DFT results

When MgIn2Se2Te2 in C2 (-1.2% biaxial strain in the (001) plane) is calculated with GGA-PBEsol, the average volume per atom is 30.9 Å3/atom.

When cubic Sr2CrTaO6 in No. 225 (spins alternating (111) planes) is calculated with GGA-PBEsol, the magnetic moment is 0.00 μB per atom.

We ran rev-vdW-DF2 on BaCuZn3 in Pm-3m and found that its density of states N(E) averaged over approximately E_F ± 0.2 eV is 0.622 states/eV per atom.

We ran SCAN on InAl3BN5 in Cm (remark: doubtful: it includes the strain energy of another functional's geometry) and found that its heat of formation is -1.09 eV/atom.

We ran rev-vdW-DF2 on monoclinic NbSTe in No. 8 (at 6 GPa) (remark: doubtful: the average over energy may be far from the value at the Fermi level itself, and can even change the other way) and found that its density of states N(E) averaged over approximately E_F ± 0.4 eV is 0.683 states/eV per atom.

We ran LDA on NaCu2VS4 in P-42m (+2.4% uniaxial strain along [110]) and found that its electron effective mass m* is 2.51 m₀.

When tetragonal Rb5RhTeO2 in No. 123 is calculated with r²SCAN, the magnetic moment is 0.22 μB per atom.

We ran r²SCAN+D4+SOC on monoclinic Cu2CdSiS2Se2 in No. 5 (+0.75% shear strain between [100] and [010]) and found that its directional harmonic mean hole mass ⟨1/m_h*⟩⁻¹ is 0.425 m₀, its strain-induced change in total energy is 0.143 meV/atom and its shear stress component is 0.300 GPa.

We ran r²SCAN on Co7PdNi2 in P3m1 and found that its computed band gap is 0.00 eV.

When monoclinic GaIn4AsSb4 in No. 8 is calculated with MACE-MPA-0 (machine-learned potential), the compression modulus is 44 GPa.

We ran PET-OMat-S (machine-learned potential) on corundum-type V2O3 in R-3c and found that its average volume per atom is 10.7 Å3/atom. Experiment gives it a volume of 9.86 Å³/atom (diffraction).

When tetragonal CdZn2HgSe4 in No. 82 is calculated with Stillinger-Weber (force field), the average volume per atom is 25.2 Å3/atom.

We ran RPA@r²SCAN on tetragonal MgGeS2 in No. 123 and found that its heat of formation is -0.97 eV/atom.

We ran GGA-PBEsol on calcium ferrite-type CaAl2O4 in No. 62 and found that its electron effective mass m* is 0.84 m₀.

When tetragonal Ba3SrNi2Sb2O12 in No. 115 (on the lattice of Ba3SrNi2Bi2O12) is calculated with GGA-PBEsol (remark: doubtful: two programs disagree under PBEsol), the reflectance R at λ = 589 nm is 29.07 %.

We ran WC on tetragonal YSc2Pd3 in No. 123 (+0.8% biaxial strain in the (001) plane) and found that its computed band gap is 0.00 eV.

We ran LDA on orthorhombic AgSnTlS3 in No. 63 and found that its computed band gap is 0.32 eV.

When monoclinic Cd6S2SeTe3 in No. 8 is calculated with GGA-PBEsol, the heat of formation is -0.46 eV/atom.

We ran r²SCAN on monoclinic Mo2Cr2C3 in No. 12 (+1.5% uniaxial strain along [010]) and found that its average volume per atom is 10.7 Å3/atom.

We ran r²SCAN on palladium (+0.75% biaxial strain in the (111) plane) and found that its density of states N(E) averaged over approximately E_F ± 0.2 eV is 2.186 states/eV per atom, its Fermi velocity averaged over the Fermi surface is 2.885 10⁵ m/s, its strain-induced change in total energy is 1.249 meV/atom and its mean biaxial stress (tension positive) is 1.793 GPa.

We ran EV93 on rhombohedral Pd3AgCu2Au2 in No. 160 (on the lattice of Ni3AgCu2Au2) and found that its density of states N(E) averaged over approximately E_F ± 0.2 eV is 0.330 states/eV per atom.

We ran HSE on BaEr2CoO5 in Immm and found that its magnetic moment is 1.00 μB per atom.

We ran GGA-PBEsol on orthorhombic MoW2Al6 in No. 21 (at 6 GPa) and found that its density of states N(E) averaged over approximately E_F ± 0.2 eV is 0.681 states/eV per atom.

We ran HSE on trigonal Al2TeO6 in No. 162 (+3% biaxial strain in the (11-20) plane) and found that its computed band gap is 3.28 eV.